Calculated properties

According to PET-OMat-S (machine-learned potential), ZrNb$_2$C in Cmmm has an enthalpy of formation of -0.39 eV atom⁻¹.
At the RPA@r²SCAN level, MgCdO$_2$ in Pmmn shows an enthalpy of formation of -2.10 eV atom⁻¹.
According to LDA, LiTlO2 in P3m1 (remark: doubtful: it includes the strain energy of another functional's geometry) has an enthalpy of formation of -1.38 eV atom⁻¹.
According to r²SCAN+SOC, Si$_4$GeSn$_3$ in Cmm2 (remark: doubtful: it includes the strain energy of another functional's geometry) has an enthalpy of formation of 0.15 eV atom⁻¹.
At the PET-OMat-S (machine-learned potential) level, Ti$_4$TaIr$_3$ in I4/mmm shows an enthalpy of formation of -0.70 eV atom⁻¹.
At the r²SCAN level, BaCaZnMg in F$\bar{4}$3m shows an enthalpy of formation of -0.06 eV atom⁻¹.
According to GGA-PBEsol, TiNbMoZn in P4mm has an enthalpy of formation of -0.15 eV atom⁻¹.
According to PET-OMAD-S (machine-learned potential), TiV2SiC4 in P3m1 has an enthalpy of formation of 0.03 eV atom⁻¹.
At the r²SCAN+rVV10 level, HfCo$_3$Al$_2$ in P4/mmm shows an enthalpy of formation of -0.40 eV atom⁻¹.
According to HSE, RuO2 in P42/mnm (remark: doubtful: it includes the strain energy of another functional's geometry) has an enthalpy of formation of -0.98 eV atom⁻¹. Experiment gives it a formation enthalpy of -72.8 kcal/mol (298 K).
At the r²SCAN level, Ba$_2$InSbO$_6$ in Fm$\bar{3}$m shows an enthalpy of formation of -2.41 eV atom⁻¹.
At the r²SCAN+rVV10 level, NaBe$_4$Sb$_3$ in R$\bar{3}$m (remark: doubtful: it includes the strain energy of another functional's geometry) shows an enthalpy of formation of 0.07 eV atom⁻¹.
According to PET-OMat-S (machine-learned potential), CaMg$_3$P$_2$N$_6$ in P1 has an enthalpy of formation of -1.01 eV atom⁻¹.
At the PBEsol+D3(BJ) level, InGa$_6$P$_7$ in R3m (remark: doubtful: it includes the strain energy of another functional's geometry) shows an enthalpy of formation of -0.32 eV atom⁻¹.
According to HSE, Au$_2$ZnSiTe$_4$ in I$\bar{4}$2m has an enthalpy of formation of -0.19 eV atom⁻¹.
According to GGA-PBEsol, SrCaPb$_2$TeSe$_3$ in Pm has an enthalpy of formation of -1.19 eV atom⁻¹.
According to PBEsol+D3, Mg$_2$Zn$_3$STe$_4$ in R3m has an enthalpy of formation of -0.56 eV atom⁻¹.
According to PET-MAD-S 1.6 (machine-learned potential), Hg$_2$Zn$_3$Se$_2$Te$_3$ in R3m has an enthalpy of formation of -0.48 eV atom⁻¹.
According to RPA@r²SCAN, wurtzite lanthanum nitride has an enthalpy of formation of -1.31 eV atom⁻¹. Measurements on LaN (Fm-3m) find a formation enthalpy of -303.3 kJ/mol (298 K, Barin thermochemical tables).
At the GGA-PBEsol level, Mn$_2$Co$_3$RuSn$_2$ in Fmmm shows an enthalpy of formation of 0.00 eV atom⁻¹.
According to MACE-MPA-0 (machine-learned potential), Y$_2$MnFe$_3$Al$_4$C$_2$ in Fmmm has an enthalpy of formation of -0.37 eV atom⁻¹.
According to r²SCAN, manganese metasilicate in R$\bar{3}$ has an enthalpy of formation of -2.51 eV atom⁻¹. In the lab, MnSiO3 (triclinic, P-1) shows a formation enthalpy of -1320 kJ/mol (298 K).
According to r²SCAN, In2GeS in R-3m has an enthalpy of formation of -0.20 eV atom⁻¹.
At the r²SCAN+D3(BJ) level, Ga7AlSe8 in P3m1 shows an enthalpy of formation of -0.70 eV atom⁻¹.